Computed values

| Crystal | Space group | System | Method | Remark | Result | lab value |
|---|---|---|---|---|---|---|
| ordered Cd₀.₂₅Zn₀.₇₅O | P-4m2, No. 115 | (001) biaxial strain, ε = -1.5% | LMBJ | - | calculated band-gap energy 2.07 eV | Cd0.25Zn0.75O (alloy, P63mc): band gap 2.46 eV (film, near-band-edge luminescence) |
| C₂₃H₂₅NO₄ | P-1, No. 2 | - | HSE06+D3 | - | d_max from N to its first coordination shell 1.025 Å | - |
| Cu4 Mg1 Ta1 | F-43m, No. 216 | - | LAK | - | near-Fermi-level density of states (DOS, window half-width ≈ 0.2 eV) 0.572 states/eV per atom | - |
| Ta5Au | C2/m | - | PBEsol | - | volume per atom 17.5 Å³/atom | - |
| BaAl₂O₄ (barium aluminate) | P6₃22, No. 182 | uniaxially strained by -1.2% along [0001] | MS2 | - | volume per atom 14.7 Å³/atom | unstrained BaAl2O4 (P6322): volume 14.82 Å³/atom (diffraction) |
| Ca2 O6 Sc1 Ta1 | P4/mmm, No. 123 | - | LDA | doubtful | electron effective mass 0.41 m₀ | - |
| Ge1 Se1 Zn1 | P3m1, No. 156 | - | r2SCAN | - | volume per atom 19.6 Å³/atom | - |
| C10H14O4Pt | P-1 | at 6 GPa | r²SCAN+rVV10 | without LO-TO splitting | top zone-centre optical mode 3244 cm^-1 | - |
| Ca1 In2 Te4 | I422, No. 97 | - | PBEsol | - | volume per atom 32.5 Å³/atom | - |
| Cs2CdF4 | I4/mmm | on the lattice of Cs2MnF4 | HSE06 | - | mean nearest-neighbour distance 2.417 Å; average of the 6 shortest interatomic distances from the Cd site 2.204 Å | - |
| B2 F2 O3 Sn1 | P31m, No. 157 | - | HSE06+BSE | - | EB of the lowest-lying direct exciton 0.769 eV; lowest bright exciton energy 5.133 eV; 589 nm refractive index with excitonic contributions included 1.939 | - |
| C1 Ge1 Si1 Sn1 | I2₁2₁2₁, No. 24 | - | r2SCAN | - | directional harmonic mean hole mass ⟨1/mh*⟩⁻¹ 0.225 m₀ | - |
| DyNbO₄ (dysprosium niobate) | C2/c, No. 15 | - | PBEsol | - | unit-cell parameter a 7.001 Å; lattice constant b 10.92 Å; cell length c 5.058 Å; density 7.285 g/cm3; mean nearest-neighbour distance 1.954 Å; angle between the a and c axes of the conventional cell 131.2 deg | b = 11 Å (diffraction, on the paper's own axes) |
| Pb3 Si2 Sn5 | Imm2, No. 44 | in the Sn₅Ge₃Si₂ lattice | PBEsol | - | near-Fermi-level density of states (DOS, window half-width ≈ 0.2 eV) 0.108 states/eV per atom | - |
| Ne | P63/mmc | - | SOGGA | - | electron effective mass 0.76 m₀ | Ne (solid, Fm-3m): electron mass 0.5 m_e (from Wannier series of methyl iodide impurity, impurity absorption spectra) |
| ordered VRhGa₀.₅Al₀.₅ | P-6m2, No. 187 | - | PBEsol | - | E_form -0.54 eV/atom | - |
| Cu3 Ge4 O12 Sr1 | Im-3, No. 204 | in the SrCu₃Sn₄O₁₂ lattice | r2SCAN | doubtful: two programs disagree under PBEsol | longitudinal wave velocity of the polycrystalline aggregate 5.375 km s⁻¹; polycrystalline shear wave velocity 3.193 km s⁻¹; Debye characteristic temperature from elastic data 467.0 K | - |
| Ge1 In1 S3 | C2/m, No. 12 | pressure: 0.5 GPa | evGW0@r²SCAN | - | calculated Eg (direct) 2.345 eV | - |
| YTiAu6 | P1 | P1 order with 67% unlike pairs | WC | doubtful: it includes the strain energy of another functional's geometry | ΔE vs. Pmm2 order 6.707 meV per atom | - |
| Cr3 O10 Sr4 | I4/mmm, No. 139 | (001) biaxial strain, ε = +0.8% | CHGNet 0.3.0 (machine-learned potential) | not the ground state | strain energy 0.422 meV per atom; average of the two in-plane principal stresses (tension taken as positive) 0.682 GPa | - |
| Br1 Cd1 Cl1 F1 K1 | Cm, No. 8 | - | PET-MAD-S 1.6 (machine-learned potential) | - | polycrystalline shear wave velocity 1.343 km s⁻¹; Debye characteristic temperature from elastic data 151.8 K | - |
| As1 Cd1 Ge1 P1 Sn1 | P1, No. 1 | - | PET-MAD-S 1.6 (machine-learned potential) | - | bulk modulus B 56 GPa | - |
| Fe5 Ni1 Pt4 | P4/mmm, No. 123 | uniaxially strained by +0.75% along [001] | EAM (force field) | - | strain energy 0.095 meV per atom; uniaxial stress (+ tensile, − compressive) 0.338 GPa | - |
| Co1 Mo5 Ti2 | Pmmm, No. 47 | uniaxially strained by +3% along [100] | r2SCAN | - | magnetic moment 0.15 μB/atom | - |